Simulation summary

Q: What does PBE give for ilmenite NiTiO3 in R-3?
A: The cell parameter a is 5.066 Å, the c is 13.82 Å, the ρ_calc is 5.013 g/cc and the average nearest-neighbor distance ⟨d_NN⟩ is 1.918 Å.
In the lab, it shows a = 5.028, c = 13.767 Å (single crystal, 100 K, single-crystal X-ray diffraction) and a density of 5 g/cm³ (hexagonal, 298 K).

Q: What does r2SCAN give for CdBa2GeO5 in Pmm2?
A: The cell parameter a is 4.068 Å, the b is 8.458 Å, the c is 4.413 Å, the ρ_calc is 5.902 g/cc and the average nearest-neighbor distance ⟨d_NN⟩ is 2.115 Å.

Task: estimate the PBEsol result for TaAgCs2S4 in Fddd (uniaxial strain ε = +1% along [001]).
Answer: cell parameter a 5.874 Å, b 14.02 Å, c 24.64 Å, ρ_calc 4.470 g/cc, average nearest-neighbor distance ⟨d_NN⟩ 2.626 Å and shortest center-to-vertex distance in the Ta coordination polyhedron 2.289 Å
In the lab, TaAgCs2S4 (Fddd) shows a = 5.976, b = 14.098, c = 24.61 Å (diffraction, on the paper's own axes).

Task: estimate the PBEsol result for ZnCdSe2 in P3m1.
Answer: cell parameter a 4.128 Å, c 6.838 Å, ρ_calc 5.523 g/cc, average nearest-neighbor distance ⟨d_NN⟩ 2.493 Å, shortest center-to-vertex distance in the Cd coordination polyhedron 2.598 Å and maximum first-shell bond length around cadmium 2.627 Å

Q: What does PBEsol give for CuPt-ordered GaInP2 in R3m (under 3 GPa)?
A: The cell parameter a is 3.946 Å, the c is 19.45 Å, the ρ_calc is 4.680 g/cc, the average nearest-neighbor distance ⟨d_NN⟩ is 2.373 Å, the shortest center-to-vertex distance in the P coordination polyhedron is 2.320 Å and the maximum first-shell bond length around phosphorus is 2.509 Å.

Q: What does PBEsol give for Al3GaAsSb3 in Cm (biaxial ε_∥ = +1%, (100) plane)?
A: The cell parameter a is 14.08 Å, the b is 4.316 Å, the c is 7.466 Å, the ρ_calc is 4.397 g/cc, the average nearest-neighbor distance ⟨d_NN⟩ is 2.578 Å and the shortest center-to-vertex distance in the Al coordination polyhedron is 2.475 Å.

Q: What does r2SCAN give for Th2P2SeS in P21/m (under 3 GPa)?
A: The cell parameter a is 8.041 Å, the b is 3.991 Å, the c is 8.207 Å, the ρ_calc is 8.033 g/cc, the average nearest-neighbor distance ⟨d_NN⟩ is 2.838 Å and the shortest center-to-vertex distance in the P coordination polyhedron is 2.614 Å.

Q: What does PBEsol give for Ag2TaW in Imm2 (under 3 GPa)?
A: The cell parameter a is 3.019 Å, the b is 4.840 Å, the c is 9.124 Å, the ρ_calc is 14.46 g/cc, the average nearest-neighbor distance ⟨d_NN⟩ is 2.663 Å and the shortest center-to-vertex distance in the Ag coordination polyhedron is 2.734 Å.

Q: What does PBEsol give for PtRhO4 in Cmmm (uniaxial strain ε = -1.5% along [010])?
A: The cell parameter a is 6.338 Å, the b is 6.281 Å, the c is 3.145 Å, the ρ_calc is 9.601 g/cc, the average nearest-neighbor distance ⟨d_NN⟩ is 1.950 Å and the shortest center-to-vertex distance in the Rh coordination polyhedron is 1.933 Å.

Q: What does r2SCAN give for GaIn6P5As2 in I4mm (biaxial ε_∥ = +0.8%, (001) plane)?
A: The cell parameter a is 3.896 Å, the c is 39.09 Å, the ρ_calc is 5.952 g/cc, the average nearest-neighbor distance ⟨d_NN⟩ is 2.651 Å, the shortest center-to-vertex distance in the P coordination polyhedron is 2.445 Å and the maximum first-shell bond length around phosphorus is 3.381 Å.

Q: What does PBE give for Al3GaO6 in R3 (biaxial ε_∥ = -1.2%, (0001) plane)?
A: The cell parameter a is 4.814 Å, the c is 13.33 Å, the ρ_calc is 4.593 g/cc, the average nearest-neighbor distance ⟨d_NN⟩ is 1.874 Å, the shortest center-to-vertex distance in the Ga coordination polyhedron is 1.917 Å and the maximum first-shell bond length around gallium is 2.108 Å.

Task: estimate the rev-vdW-DF2 result for TlAuAsCl in P3m1 (under 4 GPa).
Answer: cell parameter a 4.224 Å, c 6.937 Å, ρ_calc 7.928 g/cc, average nearest-neighbor distance ⟨d_NN⟩ 2.645 Å, shortest center-to-vertex distance in the Cl coordination polyhedron 2.830 Å and maximum first-shell bond length around chlorine 2.830 Å

Task: estimate the PBE+U result for EuMg3Ge3 in Cmcm.
Answer: cell parameter a 4.535 Å, b 30.87 Å and c 4.638 Å

Task: estimate the r2SCAN result for wurtzite AlSb (uniaxial strain ε = -2.25% along [0001]).
Answer: cell parameter a 4.377 Å, c 7.022 Å, ρ_calc 4.239 g/cc, average nearest-neighbor distance ⟨d_NN⟩ 2.654 Å, shortest center-to-vertex distance in the Sb coordination polyhedron 2.654 Å and maximum first-shell bond length around antimony 2.669 Å
In experiments on unstrained AlSb (cubic, F-43m), the density is 4.26 g/cm³ (298 K).

Task: estimate the rev-vdW-DF2 result for MoWSeTe3 in P3m1 (biaxial ε_∥ = +0.5%, (0001) plane).
Answer: cell parameter a 3.494 Å, c 13.78 Å, ρ_calc 8.453 g/cc, average nearest-neighbor distance ⟨d_NN⟩ 2.678 Å, shortest center-to-vertex distance in the Se coordination polyhedron 2.574 Å and maximum first-shell bond length around selenium 2.574 Å

Task: estimate the PBE result for PdNi3 in Fm-3m (under 2 GPa).
Answer: cell parameter a 5.782 Å, ρ_calc 9.705 g/cc, average nearest-neighbor distance ⟨d_NN⟩ 2.504 Å, shortest center-to-vertex distance in the Pd coordination polyhedron 2.504 Å, maximum first-shell bond length around palladium 2.504 Å and volumetric change -1.093 %

Task: estimate the PBEsol result for ZrHf in P-6m2 (biaxial ε_∥ = +1%, (0001) plane).
Answer: cell parameter a 3.199 Å, c 5.026 Å, ρ_calc 10.05 g/cc, average nearest-neighbor distance ⟨d_NN⟩ 3.119 Å, shortest center-to-vertex distance in the Zr coordination polyhedron 3.119 Å and maximum first-shell bond length around zirconium 3.199 Å

Task: estimate the PBEsol result for CuAu-I-type MnPt (biaxial ε_∥ = -0.5%, (110) plane) (remark: not the ground state).
Answer: cell parameter a 2.866 Å, c 3.503 Å, ρ_calc 14.43 g/cc, average nearest-neighbor distance ⟨d_NN⟩ 2.670 Å, shortest center-to-vertex distance in the Mn coordination polyhedron 2.670 Å and maximum first-shell bond length around manganese 2.866 Å
In experiments on unstrained MnPt (L1_0, P4/mmm), a = 2.83, c = 3.665 Å (primitive tetragonal cell).

Q: What does PBE give for Ru2CaSrO6 in I-42m (biaxial ε_∥ = +2.4%, (001) plane)?
A: The cell parameter a is 5.621 Å, the c is 7.652 Å, the ρ_calc is 5.849 g/cc, the average nearest-neighbor distance ⟨d_NN⟩ is 2.071 Å, the shortest center-to-vertex distance in the Sr coordination polyhedron is 2.504 Å and the maximum first-shell bond length around strontium is 2.810 Å.

Task: estimate the rev-vdW-DF2 result for Mo3WSe2Te6 in Pm.
Answer: cell parameter a 6.015 Å, b 3.477 Å, c 13.89 Å, ρ_calc 7.974 g/cc, average nearest-neighbor distance ⟨d_NN⟩ 2.639 Å and cell angle beta (conventional cell) 90.02 degrees

Q: What does PBEsol give for Ti2Nb3VN6 in P3m1?
A: The cell parameter a is 3.005 Å, the c is 14.98 Å, the ρ_calc is 7.221 g/cc, the average nearest-neighbor distance ⟨d_NN⟩ is 2.122 Å, the shortest center-to-vertex distance in the V coordination polyhedron is 2.072 Å and the maximum first-shell bond length around vanadium is 2.082 Å.

Q: What does PBE give for BaCaMn2O6 in P4/mmm (+1% biaxial strain in the (001) plane) (remark: not the ground state)?
A: The cell parameter a is 5.535 Å, the c is 3.809 Å, the ρ_calc is 5.454 g/cc, the average nearest-neighbor distance ⟨d_NN⟩ is 2.089 Å, the shortest center-to-vertex distance in the Ba coordination polyhedron is 2.768 Å and the maximum first-shell bond length around barium is 2.795 Å.

Task: estimate the PBE result for Al2AsSb in P-4m2 (biaxial ε_∥ = -2%, (001) plane).
Answer: cell parameter a 4.147 Å, c 6.091 Å, ρ_calc 3.973 g/cc, average nearest-neighbor distance ⟨d_NN⟩ 2.541 Å, shortest center-to-vertex distance in the As coordination polyhedron 2.507 Å and maximum first-shell bond length around arsenic 2.507 Å

Task: estimate the r2SCAN+D3(BJ) result for MoTiW2Se8 in Pmm2 (biaxial ε_∥ = +1%, (010) plane).
Answer: cell parameter a 3.362 Å, b 12.84 Å, c 5.871 Å, ρ_calc 7.491 g/cc, average nearest-neighbor distance ⟨d_NN⟩ 2.536 Å and shortest center-to-vertex distance in the W coordination polyhedron 2.528 Å

Q: What does LDA give for Ag2Li in P2/m (uniaxial strain ε = +0.5% along [010])?
A: The cell parameter a is 4.668 Å, the b is 2.872 Å, the c is 6.823 Å, the ρ_calc is 8.216 g/cc, the average nearest-neighbor distance ⟨d_NN⟩ is 2.663 Å and the shortest center-to-vertex distance in the Li coordination polyhedron is 2.637 Å.

Task: estimate the PBE result for Ga3In2N2As3 in Imm2 (uniaxial strain ε = -0.5% along [100]).
Answer: cell parameter a 3.861 Å, b 3.882 Å, c 26.99 Å, ρ_calc 5.678 g/cc, average nearest-neighbor distance ⟨d_NN⟩ 2.317 Å and shortest center-to-vertex distance in the As coordination polyhedron 2.432 Å

Q: What does PBE give for RhSi in P21/c (biaxial ε_∥ = -2.25%, (001) plane)?
A: The cell parameter a is 4.504 Å, the b is 4.493 Å, the c is 5.708 Å, the ρ_calc is 8.213 g/cc, the average nearest-neighbor distance ⟨d_NN⟩ is 2.402 Å and the shortest center-to-vertex distance in the Rh coordination polyhedron is 2.402 Å.
Experimentally, RhSi (P21/c) has a = 4.588, b = 4.568, c = 5.535 Å (on the paper's own axes). Experimentally, unstrained RhSi (B20, P213) has a density of 8.3 g/cm³.

Q: What does PBE+D3(BJ) give for GaTlSeTe in P3m1?
A: The cell parameter a is 4.094 Å, the c is 16.59 Å, the ρ_calc is 6.630 g/cc, the average nearest-neighbor distance ⟨d_NN⟩ is 2.663 Å, the shortest center-to-vertex distance in the Tl coordination polyhedron is 2.622 Å and the maximum first-shell bond length around thallium is 2.859 Å.

Task: estimate the r2SCAN result for Ta2LuYO8 in C2 (uniaxial strain ε = +1% along [010]).
Answer: cell parameter a 6.953 Å, b 11.02 Å, c 5.041 Å, ρ_calc 8.565 g/cc, average nearest-neighbor distance ⟨d_NN⟩ 1.961 Å and shortest center-to-vertex distance in the Ta coordination polyhedron 1.866 Å

Task: estimate the PBE result for Ni2SrAs2 in I4/mmm (biaxial ε_∥ = +1.2%, (001) plane).
Answer: cell parameter a 4.208 Å, c 10.36 Å, ρ_calc 6.427 g/cc, average nearest-neighbor distance ⟨d_NN⟩ 2.576 Å, shortest center-to-vertex distance in the Ni coordination polyhedron 2.392 Å and maximum first-shell bond length around nickel 2.392 Å
Experimentally, unstrained Ni2SrAs2 (ThCr2Si2-type tetragonal, I4/mmm) has a = 4.137, c = 10.188 Å (single crystal, 124 K, single-crystal x-ray diffraction).

Q: What does PBEsol give for Ru2WZr3Si3 in Amm2?
A: The cell parameter a is 3.498 Å, the b is 11.78 Å, the c is 6.911 Å, the ρ_calc is 8.674 g/cc, the average nearest-neighbor distance ⟨d_NN⟩ is 2.565 Å and the shortest center-to-vertex distance in the Ru coordination polyhedron is 2.420 Å.

Task: estimate the PBEsol result for Nb3As in Pm-3n.
Answer: cell parameter a 5.083 Å, ρ_calc 8.945 g/cc, average nearest-neighbor distance ⟨d_NN⟩ 2.616 Å, shortest center-to-vertex distance in the As coordination polyhedron 2.841 Å and maximum first-shell bond length around arsenic 2.841 Å